First-principles data

## BaCu2Se2 (I4/mmm)
r2SCAN results
volume: 21.5 Å³ per atom
lab value: volume = 21.52 Å³/atom (diffraction)